{"compound": "ordered Hf0.5Zr0.5S2", "space_group": "P-3m1", "system": "on the lattice of HfTiS4", "method": "PBE+D3(BJ)", "avg. NN distance r_NN [angstrom]": 2.517, "Zr-site bond length averaged over the 6 nearest neighbours [angstrom]": 2.524}
{"compound": "Bi-IV", "space_group": "Cmce", "observed": "Bi (Cmce): a = 4.53, c = 4.87 Å (film, 1 layer, 295 K, STM, on the paper's own axes); Bi (R-3m): density = 9.78 g/cm³", "method": "GGA-PBE", "cell length a [angstrom]": 11.50, "lattice constant b [angstrom]": 6.756, "unit-cell parameter c [angstrom]": 6.696, "density ρ [g/cc]": 10.67, "avg. NN distance r_NN [angstrom]": 3.334, "min. NN distance for Bi [angstrom]": 3.297}
{"compound": "Mn2Co4GeSb", "space_group": "R-3m", "method": "GGA-PBE", "remark": "doubtful: it includes the strain energy of another functional's geometry", "heat of formation [eV atom⁻¹]": -0.06}
{"compound": "TlSbO3", "space_group": "R-3", "method": "r²SCAN", "hole effective mass (harmonic mean over directions) [m0]": 0.828}
{"compound": "SnGe3S4", "space_group": "Pm", "method": "LDA", "effective mass of electrons [m0]": 0.24}
{"compound": "Sr3Zr3In2N2", "space_group": "P-4m2", "system": "+2.4% biaxial strain in the (001) plane, other dimensions held", "method": "PET-OMat-S (machine-learned potential)", "E_strain [meV atom⁻¹]": 12.10, "mean in-plane stress σ_∥ (positive = tensile) [GPa]": 3.325}
{"compound": "BaSnPCl", "space_group": "R3m", "method": "GGA-PBEsol", "elastic constant C13 [GPa]": 15.50, "elastic constant C33 [GPa]": 28.40, "elastic constant C44 [GPa]": 15.31}
{"compound": "Pt2NBr", "space_group": "P-4m2", "system": "on the lattice of Pt2NI", "method": "RPBE", "remark": "doubtful", "DOS within ~0.2 eV of E_F [states/eV per atom]": 0.420}
{"compound": "ordered Sn0.25Si0.75C", "space_group": "P-43m", "system": "-2.4% uniaxial strain along [111]", "method": "r²SCAN", "remark": "without LO-TO splitting", "highest optical phonon frequency at Γ [cm⁻¹]": 825}
{"compound": "MgGeNAs", "space_group": "P3m1", "system": "on the lattice of MgGeNSb", "method": "HSE06", "calculated energy gap [eV]": 1.46}
{"compound": "MnCoNi6", "space_group": "P4/mmm", "method": "GGA-PBE", "remark": "without LO-TO splitting", "highest optical phonon frequency at Γ [cm⁻¹]": 275}
{"compound": "ordered Hf0.75Zr0.25O2", "space_group": "Pmm2", "system": "-0.8% biaxial strain in the (001) plane", "method": "PET-OMat-S (machine-learned potential)", "E_strain [meV atom⁻¹]": 2.544, "mean in-plane stress σ_∥ (positive = tensile) [GPa]": -4.561}
{"compound": "ordered W0.75Mo0.25S2", "space_group": "P-6m2", "method": "GFN1-xTB (tight binding)", "lowest optical phonon frequency at Γ (imaginary shown as negative) [cm⁻¹]": 14.67}
{"compound": "Ba2CdGeO5", "space_group": "Pmm2", "system": "at 3 GPa", "method": "revPBE", "DOS within ~0.2 eV of E_F [states/eV per atom]": 0.167}
{"compound": "Pb2ZrTiO6", "space_group": "P4mm", "method": "GGA-PBE", "heat of formation [eV atom⁻¹]": -2.39}
{"compound": "MgZn2S3", "space_group": "Cc", "system": "+3.6% shear strain between [001] and [010]", "method": "LDA", "effective mass of electrons [m0]": 0.20}
{"compound": "Y2BiAlO6", "space_group": "Fm-3m", "method": "GGA-PBEsol", "remark": "doubtful: the gap is so narrow that the bands may be inverted", "hole effective mass (harmonic mean over directions) [m0]": 1.407}
{"compound": "Hf5ZrN6", "space_group": "P-62m", "system": "+1.5% uniaxial strain along [0001]", "method": "GGA-PBE", "strain averaged over the two transverse directions [%]": -0.276}
{"compound": "Li2PbTiO4", "space_group": "I-4m2", "system": "at 4 GPa", "method": "PET-OMat-S+D3(BJ) (machine-learned potential)", "mean atomic volume [Å³ per atom]": 12.0}
{"compound": "W2MoO9", "space_group": "P-3m1", "system": "-1.5% uniaxial strain along [0001]", "method": "SevenNet-l3i5 (machine-learned potential)", "mean atomic volume [Å³ per atom]": 14.3}
{"compound": "TiZr2Se6", "space_group": "R-3", "method": "HSE06", "remark": "doubtful: the step to a band edge, which was taken from another method's bands, may not hold here", "calculated minimum vertical band gap [eV]": 1.295}
{"compound": "TiMoN2", "space_group": "P-6m2", "system": "at 4 GPa", "method": "GGA-PBEsol", "average Fermi velocity [10⁵ m/s]": 2.733}
{"compound": "alpha-LiGaO2", "space_group": "R-3m", "system": "+2.4% uniaxial strain along [11-20]", "method": "r²SCAN", "remark": "doubtful", "hole effective mass (harmonic mean over directions) [m0]": 1.666}
{"compound": "ordered CdSe0.5Te0.5", "space_group": "P3m1", "system": "+1.5% biaxial strain in the (0001) plane", "method": "GGA-PBE", "calculated minimum vertical band gap [eV]": 0.227}